Compound  Symmetry  System  Functional  Remark  Result  experiment
AlNbO4  I-4m2  -  HSE06  -  lattice parameter a 3.792 Å; unit-cell parameter c 9.458 Å; mass density 4.492 g/cc; mean nearest-neighbor separation 1.925 Å  -
MgMoSe₄  No. 15  -  rVV10  -  heat of formation -0.45 eV per atom  -
NbCo2Si2  I4/mmm  -  HSE06  -  calculated bandgap 0.00 eV  -
ScLu₂TaO₇  No. 63  -  SevenNet-l3i5 (machine-learned potential)  -  atomic volume 12.5 Å3/atom  -
Cd₂HgSe₃  No. 9  +0.75% biaxial strain in the (001) plane  Stillinger-Weber (force field)  -  lowest optical phonon frequency at Γ (imaginary shown as negative) 60.13 cm⁻¹  -
Mg₂ZnSSe₂  No. 44  -  r2SCAN  -  heat of formation -1.30 eV per atom  -
Pd3Zn  P-6m2  on the lattice of Cu3Zn  r2SCAN  -  resistivity ρ at 300 K 2.9 μΩ·cm  -
Cu₃AgCl₄  No. 121  +1.6% biaxial strain in the (001) plane  HSEsol  -  calculated bandgap 2.08 eV  -
Sr₂ZnGa₃Al₄  No. 115  -  r2SCAN  -  resistivity ρ at 300 K 22.5 μΩ·cm  -
Ag₂CdZn₃AlGaS₈  No. 1  -  PBEsol  -  longitudinal sound velocity v_l (polycrystalline) 4.922 km s⁻¹; shear sound speed (polycrystalline) 2.402 km s⁻¹; Debye temperature (elastic) 292.7 K  -
YMoN3  Ama2  +1.5% biaxial strain in the (010) plane, other dimensions held  PBEsol  without LO-TO splitting  highest-frequency Γ mode without LO–TO splitting 903 cm⁻¹  -
Ge₂SiC  No. 25  -1.5% biaxial strain in the (001) plane  PBEsol  -  density of electronic states g(E) within roughly 0.2 eV on either side of the Fermi level 0.224 states/eV per atom; Fermi velocity averaged over the Fermi surface 9.218 10⁵ m/s; direction-averaged Drude plasma frequency 6.059 eV; direction-averaged ρλ 13.61 10⁻¹⁶ Ω m²  -
In5PAs4  I-4m2  -  r2SCAN  -  lattice parameter a 4.294 Å; unit-cell parameter c 30.29 Å; mass density 5.380 g/cc; mean nearest-neighbor separation 2.622 Å; distance from indium to the closest atom in its first coordination shell 2.583 Å; maximum first-shell bond length around indium 2.640 Å  -
BaYAuTe₃  No. 11  -  r2SCAN  -  harmonic average of the effective mass of holes over crystal directions 0.441 m0  -
Ag₂CoSiO₄  No. 121  -  HSE06  doubtful  calculated bandgap 1.39 eV  -
NaOsF₆  No. 166  -  r2SCAN+D3(BJ)  -  total magnetic moment per atom 0.38 μB per atom  -
SrEuAu₂P₂  No. 44  -  LDA+U  -  density of electronic states g(E) within roughly 0.4 eV on either side of the Fermi level 0.200 states/eV per atom; degree of spin polarisation around E_F 24.59 %; largest on-site spin moment 6.743 μ_B  -
LuNbO4  P2/c  -  r2SCAN+D3(BJ)-ATM  -  heat of formation -3.45 eV per atom  -
SrCa3S4  P4/mmm  +0.75% uniaxial strain along [110]  BEEF-vdW  -  lowest optical phonon frequency at Γ (imaginary shown as negative) 72.98 cm⁻¹  -
V2Al3  C2/m  +1% uniaxial strain along [001]  r2SCAN  -  lattice parameter a 9.190 Å; lattice constant b 3.357 Å; unit-cell parameter c 6.490 Å; mass density 4.217 g/cc; mean nearest-neighbor separation 2.598 Å; distance from vanadium to the closest atom in its first coordination shell 2.503 Å  -
TlInCd₂F₄Cl₂  No. 107  -  r2SCAN+rVV10  -  electron effective mass m* 0.58 m0  -
TaVIr₆Al₄  No. 139  -  r2SCAN  -  density of electronic states g(E) within roughly 0.4 eV on either side of the Fermi level 0.351 states/eV per atom; highest zone-center phonon frequency of the computed cell 401.9 cm⁻¹; alloy formation enthalpy from the P4/mmm parent compounds TaIr₃Al₂ and VIr₃Al₂ -4.902 meV atom⁻¹  -
LiLuSi₂O₆  No. 148  -  OFR2  -  heat of formation -2.80 eV per atom  -
HfS₂ (hafnium(IV) sulfide)  No. 166  -  r2SCAN+D3(BJ)  -  atomic volume 22.9 Å3/atom  -
CsKCdO₂  No. 12  -  PBEsol  -  lowest optical phonon frequency at Γ (imaginary shown as negative) 39.70 cm⁻¹; average ε_∞ 4.088; long-wavelength index of refraction (isotropic average) 2.022  -
PbSi₃CGe₃  No. 160  -  r2SCAN  -  atomic volume 20.6 Å3/atom  -
TaNb₂W₃  No. 123  -  TPSS  -  density of electronic states g(E) within roughly 0.2 eV on either side of the Fermi level 0.705 states/eV per atom  -
BeCa2O3  Imm2  -  r2SCAN  doubtful: two programs disagree under PBEsol  lowest optical phonon frequency at Γ (imaginary shown as negative) -178.3 cm⁻¹  -
Cs₂ZnSiTe₄  No. 121  -  PBEsol  -  atomic volume 35.2 Å3/atom  -
Rb₃ClI₂  No. 164  -  MACE-MPA-0 (machine-learned potential)  -  lowest optical phonon frequency at Γ (imaginary shown as negative) 35.70 cm⁻¹  -
ordered Al₂Te₀.₅S₂.₅  No. 1  -  r2SCAN  -  highest zone-center phonon frequency of the computed cell 493.6 cm⁻¹; alloy formation enthalpy from the Cc parent compounds Al₂Te₃ and Al₂S₃ 30.60 meV atom⁻¹  -
Cs2TiBr6  Fm-3m  -  PBEsol  -  calculated bandgap 1.53 eV  optical gap = 1.9 eV (powder, diffuse reflectance)